Calculated properties

compound, space group, theory, result, measured
Tm2Au2Sn, P4_2/mnm, "phonons alone in r2SCAN, at 300 K", electron mean free path λ at 300 K (r2SCAN) 10.2 nm, -
PbTi3O7, P21/m, r2SCANh, volume 12 Å³/atom, -
Ca2BN2Cl, R-3m, r²SCAN, volume 18 Å³/atom, Ca2BN2Cl (Pnma): volume 16.94 Å³/atom (diffraction)
silicon diphosphate, P6_3/m, G0W0 from r2SCAN, "calculated minimum direct band gap (G0W0+SOC) 10.07 eV; calculated Eg,dir − Eg (G0W0+SOC) 0.00 eV", -
hexagonal GST-124, -, rev-vdW-DF2, D_calc 6.30 g/cm³; decomposition energy ΔEd (compound minus competing phases) 3 meV atom⁻¹, "density 6.467 g/cm³ (stable, layered, calculated from lattice parameters)"
BaYZrN3, C2/c, "HSEsol, of the electrons alone, at long wavelengths", birefringence Δn 0.108; RI 2.562, -
YRh4B4, P4_2/n, r²SCAN, ΔEf -0.7 eV atom⁻¹, -
half-Heusler ScNiSb, -, r²SCAN, G 74 GPa; Young's modulus (Y) 183 GPa, -